Rn in Im-3m, under 6 GPa by r²SCAN+D3(BJ) => calculated E_gap 5.5 eV
Sr2MgH6 (strontium magnesium hydride) in P-3m1, uniaxially strained by +2% along [11-20], zero transverse strain by HSE06 hybrid DFT => calculated E_gap 3.6 eV
HAlSeO5 in C2/c, keeping the HAlSO5 lattice by DSH => calculated E_gap 7.9 eV
Rb2Ag2ZrSe4 (rubidium silver zirconium selenide) in C222, under 2 GPa by TASK => calculated E_gap 2.9 eV
strontium orthovanadate in C2, +1.6% equibiaxial strain in (001) by DD-r²SCANH => calculated E_gap 6.3 eV; vs experimental value: unstrained Sr3V2O8 (rhombohedral, R-3m): optical gap 3.85 eV (fundamental absorption boundary, optical absorption)
C2H8FN4O4P in Cc, at 3 GPa by DSH => calculated E_gap 9.0 eV
VMoS2Te2 in R3m, keeping the WMoS2Te2 lattice by HSE06+D3(BJ) => calculated E_gap 0.0 eV
ordered Si0.5Ge0.2Sn0.3 in Imm2 by HSE06 hybrid DFT => calculated E_gap 0.5 eV
VSn3S7Se in P3m1 by sX-LDA => calculated E_gap 0.0 eV
CdGaSbSe in R3m by HSE06 hybrid DFT => calculated E_gap 0.9 eV
C7H5I2NO2 in P-1 by RS-DDH => calculated E_gap 4.5 eV
intermetallic TiMnPd6 in P4/mmm by LAK => calculated E_gap 0.0 eV
CaTiGe2O7 in C2, -1% equibiaxial strain in (001) by HSE06 hybrid DFT => calculated E_gap 5.0 eV
FePd3 in Pmmn, spins parallel by DFT-LDA => calculated E_gap 0.0 eV; vs experimental value: FePd3 (Pm-3m): band gap 0 eV (a metal, no gap)
LiCuBi2Se4 in P2/m by GW (G0W0@r²SCAN) => calculated E_gap 0.2 eV
WCrSi4C6 in P3m1, +2.4% biaxial strain in the (0001) plane by DFT (PBEsol) => calculated E_gap 0.0 eV
C4H6N6O3 in C2/c by HSE06+D3 => calculated E_gap 3.5 eV
InGaPAs in Cm, +1% axial strain in the [001] direction by LAK => calculated E_gap 0.9 eV
Ga3Se2S in P3m1, -1.5% equibiaxial strain in (0001) by HSE06+D3 => calculated E_gap 2.2 eV
YSi2 in P6/mmm by HSE06 hybrid DFT => calculated E_gap 0.0 eV; vs experimental value: YSi2 (phase not stated): band gap 0 eV (metallic, no gap)
β-TeO2 in Pbca, -3% biaxial strain in the (001) plane by r²SCAN+D3(BJ) => calculated E_gap 2.5 eV; vs experimental value: unstrained TeO2 (Pbca): optical gap 3.7 eV (optical absorption)
tetragonal perovskite lead titanate by HSE06 hybrid DFT => calculated E_gap 3.2 eV
tetragonal zircon bismuth vanadate in I4_1/amd, +1.6% equibiaxial strain in (100), other strain components zero by HSE06 hybrid DFT => calculated E_gap 4.0 eV
SrMg2Hg2 in I4/mmm by r2SCAN meta-GGA => calculated E_gap 0.0 eV